Si₆C₅Ge [Cm] (-1.6% uniaxial deformation along [001]) was studied in CHGNet 0.3.0 (machine-learned potential), where its mean atomic volume equals 11.8 Å^3/atom.

Within SevenNet-0 (machine-learned potential), TiO2 [P41212] (at 6 GPa) is found to have a mean atomic volume of 11.4 Å^3/atom. Experiment gives TiO2 (P42/mnm) at ambient pressure a volume of 10.39 Å³/atom (300 K, diffraction).

Within r²SCAN, CuAu-ordered Ga₀.₅Al₀.₅N is found to have a mean atomic volume of 10.9 Å^3/atom.

Within PBE, Al₂NP [R3m] is found to have a mean atomic volume of 15.3 Å^3/atom.

Within MACE-MPA-0 (machine-learned potential), hcp Ru [P63/mmc] is found to have a mean atomic volume of 13.9 Å^3/atom. In the lab, it shows a volume of 13.57 Å³/atom (diffraction).

hcp iridium was studied in MEAM (force field), where its mean atomic volume equals 14.2 Å^3/atom. When Ir (Fm-3m) is measured, the volume is 14.15 Å³/atom (diffraction).

Within MEAM (force field), MnCoNi₆ [P4/mmm] (+1% uniaxial deformation along [001]) is found to have a mean atomic volume of 11.2 Å^3/atom.

Within PET-OMat-S (machine-learned potential), La2CoCuSb4 [P-4m2] is found to have a mean atomic volume of 24.8 Å^3/atom.

Within PBE, ordered Mg₀.₅Zn₀.₅ [P-6m2] is found to have a mean atomic volume of 18.5 Å^3/atom.

Within EAM (force field), TiW₃ [Cmmm] is found to have a mean atomic volume of 16.3 Å^3/atom.

Within MACE-MPA-0 (machine-learned potential), Gd₂MnCoPb₂ [P-4m2] is found to have a mean atomic volume of 24.2 Å^3/atom.

Within rev-vdW-DF2, TaSiCSn [R3m] is found to have a mean atomic volume of 16.3 Å^3/atom.

Hg₃ZnSe₂TeS [Pm] (-1% (001) biaxial strain) was studied in PBEsol, where its mean atomic volume equals 27.4 Å^3/atom.

Na₆ZnSn₂ [C2/m] (+1.2% (010) biaxial strain) was studied in PBEsol, where its mean atomic volume equals 28.1 Å^3/atom. When unstrained Na6ZnSn2 (C2/m) is measured, the volume is 28.26 Å³/atom (293 K, diffraction).

Within PBE, Ba₂CdB₆O₁₂ [R-3] is found to have a mean atomic volume of 12.8 Å^3/atom.

TiMoC [P31m] was studied in PBEsol, where its mean atomic volume equals 12.3 Å^3/atom.

BaPSe₃ [P2₁/c] (-0.8% uniaxial deformation along [001]) was studied in PET-OMat-S (machine-learned potential), where its mean atomic volume equals 30.3 Å^3/atom. In the lab, unstrained BaPSe3 (P21/c) shows a volume of 28.68 Å³/atom (diffraction).

AgAl₃ [C2/m] (-0.8% (001) biaxial strain) was studied in EAM (force field), where its mean atomic volume equals 16.5 Å^3/atom.

Within PET-OMat-S (machine-learned potential), TlGaSeTe [Fmmm] is found to have a mean atomic volume of 30.3 Å^3/atom.

AlSc3O6 [R3] (+1.5% uniaxial strain along [0001]) was studied in rigid-ion Morse (force field), where its mean atomic volume equals 11.0 Å^3/atom.

Within rev-vdW-DF2, Zn₃SSe₂ [Immm] is found to have a mean atomic volume of 18.4 Å^3/atom.

wurtzite ZnO [P63mc] (+2% uniaxial strain along [11-20]) was studied in PBE, where its mean atomic volume equals 12.5 Å^3/atom. In the lab, unstrained ZnO (P63mc) shows a volume of 11.80 Å³/atom (diffraction).

Within PBE, ordered Ta₀.₅Nb₀.₅P [Fmm2] is found to have a mean atomic volume of 16.0 Å^3/atom.

Ge₃Si₂C [Imm2] (-1.5% uniaxial deformation along [001]) was studied in LDA, where its mean atomic volume equals 17.0 Å^3/atom.

gallium(III) phosphide [P6₃/mmc] (under 1.5 GPa pressure) was studied in rev-vdW-DF2, where its mean atomic volume equals 22.7 Å^3/atom. Measurements on GaP (F-43m) at ambient pressure find a volume of 20.24 Å³/atom (diffraction).

ordered TlCl₀.₅I₀.₅ [P4/mmm] was studied in MACE-MPA-0 (machine-learned potential), where its mean atomic volume equals 41.1 Å^3/atom.

Within LDA, HfSnGeSiO₈ [P-1] is found to have a mean atomic volume of 10.2 Å^3/atom.

Si2CGe [R3m] (+0.5% uniaxial strain along [0001]) was studied in PBE, where its mean atomic volume equals 15.5 Å^3/atom.

Within LDA, rhombohedral double perovskite Ba₂BiTaO₆ (+1% (0001) biaxial strain) is found to have a mean atomic volume of 15.4 Å^3/atom.

Within WC, MgIn [P4/mmm] (+2% biaxial strain in the (110) plane) is found to have a mean atomic volume of 23.2 Å^3/atom. In the lab, unstrained MgIn (P4/mmm) shows a volume of 23.03 Å³/atom (diffraction).

Within PBEsol, KNaAl2Te4 [I422] (+3% uniaxial strain along [001]) is found to have a mean atomic volume of 30.2 Å^3/atom.

Within r2SCAN+rVV10, Sn₅MgS₆ [P4mm] is found to have a mean atomic volume of 25.0 Å^3/atom.